Calculated properties

| compound | space group | case | functional | volume [Å³ per atom] | lab value |
|---|---|---|---|---|---|
| NiSi4 | P3m1, no. 156 | treated as non-magnetic | r2SCAN | 16.4 | - |
| mercuric iodate | P21/c, no. 14 | - | r2SCAN+D4 | 14.7 | Hg(IO3)2 (P21): volume = 15.78 Å³/atom (diffraction) |
| Li2CuPb | F-43m, no. 216 | - | r2SCAN | 16.3 | - |
| K2PdH5 | I4/mmm, no. 139 | - | r2SCAN | 16.1 | - |
| HfSn2S6 | P-3m1, no. 164 | - | r2SCAN+rVV10 | 22.8 | - |
| Fe2IrPt | I4/mmm, no. 139 | - | r2SCAN | 13.6 | - |
| Rb2CuTaS4 | Fddd, no. 70 | - | r2SCAN+rVV10 | 27.5 | volume = 28.19 Å³/atom (diffraction) |
| Rb2TlSn3F9 | Amm2, no. 38 | - | r2SCAN | 21.9 | - |
| RbKSe | P-62m, no. 189 | - | r2SCAN+rVV10 | 36.1 | - |
| LuPt2Si | Pnma, no. 62 | - | r2SCAN | 16.8 | - |
| LiGa | P4/mmm, no. 123 | - | r2SCAN | 15.4 | LiGa (Fd-3m): volume = 14.54 Å³/atom (diffraction) |
| sodium tellurite | Cc, no. 9 | - | r2SCAN | 14.8 | Na2TeO3 (P21/c): volume = 14.67 Å³/atom (diffraction) |
| KAsH2 | Cm, no. 8 | - | r2SCAN+rVV10 | 20.8 | - |
| BaSr2Br5Cl | Amm2, no. 38 | - | r2SCAN | 30.6 | - |
| NaGaI2 | Cmcm, no. 63 | - | r2SCAN+rVV10 | 32.5 | - |
| boron nitride | Immm, no. 71 | - | r2SCAN+rVV10 | 6.9 | BN (F-43m): volume = 5.91 Å³/atom (diffraction) |